DFT results

Within r²SCAN, Ni2P [Fm-3m] is found to have a volume of 11.7 Å^3/atom. Experiment gives Ni2P (P-62m) a volume of 11.17 Å³/atom (diffraction).
W2MoSi6 [C222] (-3% (010) biaxial strain) was studied in GGA-PBEsol, where its volume equals 12.7 Å^3/atom.
Within rev-vdW-DF2, PbGe2SnTe5 [P3m1] (P3m1 ordering, 20% unlike pairs) is found to have a volume of 30.3 Å^3/atom.
ScAl3N4 [Pm-3m] was studied in GGA-PBE, where its volume equals 9.4 Å^3/atom.